crystal	symmetry	case	method	remark	result	observed
MgPd2Zn	P4/mmm	P4/mmm order with 33% unlike pairs	DFT-LDA	doubtful: the k-mesh, or the interpolation on it, may be too coarse	DOS within ~0.4 eV of EF 0.350 states/eV per atom	-
orthorhombic Al10Cu2Au3Pt	Amm2	-	r2SCAN meta-GGA	-	density 7.935 g cm⁻³; ⟨dNN⟩ 2.622 angstrom; a-axis lattice constant 5.932 angstrom; lattice parameter b 5.451 angstrom; length of lattice vector c 15.31 angstrom; average of the 12 shortest interatomic distances from the Au site 2.851 angstrom	-
tetragonal Pt3Mn	P4/mmm	+2.4% equibiaxial strain in (001)	r2SCAN meta-GGA	-	atomic volume 15.2 Å3/atom	unstrained Pt3Mn (Pm-3m): volume 14.80 Å³/atom (diffraction)
triclinic C3H6N8O6	P-1	at a pressure of 1 GPa	PBEsol+D3(BJ)	doubtful	hole eff. mass (directional harmonic avg.) 4.659 m0	-
gamma-PbGe4O9	-	uniaxial strain ∥ [100]: +1.2%	OFR2	doubtful	hole eff. mass (directional harmonic avg.) 3.025 m0	-
hexagonal AlTi4GeC2	P-6m2	-	LAK	-	atomic volume 13.9 Å3/atom	-
BaIn6Sn2	P4/mmm	-	GGA-PBEsol	-	elastic tensor component C11 37.73 GPa; elastic tensor component C12 42.91 GPa; elastic tensor component C13 35.71 GPa; elastic tensor component C33 60.72 GPa; elastic tensor component C44 11.65 GPa	-
monoclinic Ti2Si2O7	C2/m	uniaxial strain ∥ [010]: +1.5%	GGA-PBEsol	-	atomic volume 11.0 Å3/atom	-